First-principles data

Formula	Symmetry	System	Functional	Mean atomic volume [Å3/atom]	lab value
smithsonite (ZnCO3)	R-3c	-	PBE	9.8	volume 9.39 Å³/atom (diffraction)
cubic Co7Hf4Ge6	Im-3m	-	PET-MAD-S 1.6 (machine-learned potential)	13.8	-
MgF2	Pa-3	-	SevenNet-l3i5 (machine-learned potential)	10.5	MgF2 (P42/mnm): volume 10.73 Å³/atom (diffraction)
α-Si3N4	P31c	(0001) in-plane biaxial strain of -0.5%	GFN1-xTB (tight binding)	11.4	unstrained Si3N4 (P31c): volume 10.49 Å³/atom (diffraction)
monoclinic Ni7PtGe7Si	Cm	(001) in-plane biaxial strain of +0.8%	PBEsol	13.5	-
cubic CuZr	Pm-3m	(001) in-plane biaxial strain of -1.5%	EAM (force field)	16.1	-
AlInGa2S6	R3	-1.2% biaxial strain in the (0001) plane	PBEsol	18.5	-
rhombohedral Al2InScO6	R3	-	PBEsol	9.9	-
orthorhombic NbTiSi4	Amm2	+1.5% uniaxial deformation along [001]	PBEsol	14.4	-
hexagonal V2Ca4O9	P6_3/m	-	PBE+U	13.2	-
tetragonal SnTiBa2O6	P4/mmm	(001) in-plane biaxial strain of +2%	AM05	13.7	-
hexagonal W2MoNbS4Se4	P-6m2	-	PBE+D3(BJ)	18.8	-
SiSn	Pmma	-	MACE-MPA-0 (machine-learned potential)	27.2	-
rock-salt ScN	Fm-3m	-	r2SCAN+rVV10	11.4	volume 10.94 Å³/atom (diffraction)
monoclinic GeHf2O6	C2	(100) in-plane biaxial strain of +3.6%	SevenNet-l3i5 (machine-learned potential)	22.5	-
monoclinic PdP2	C2/c	-	optB88-vdW	17.2	-
MgSnN2	R3m	-	LDA	13.7	-
Pt3NiAl4	R3	+2% uniaxial strain along [1-100]	PET-MAD-S 1.6 (machine-learned potential)	14.1	-
monoclinic FeCo3	C2/m	(001) in-plane biaxial strain of -1.2%	PBEsol	10.5	-
zinc-blende ZnS	F-43m	-	WC	19.6	volume 20.51 Å³/atom (diffraction)
CuPt-ordered InGaSb2	R3m	-	PBEsol	31.6	-
tetragonal HgCdSTe	P4/mmm	-	PBEsol	23.9	-
LaPbAlTiO6	P42/mmc	-	PBEsol	11.4	-
trigonal CdMgSe2	P3m1	-	PBEsol	27.6	-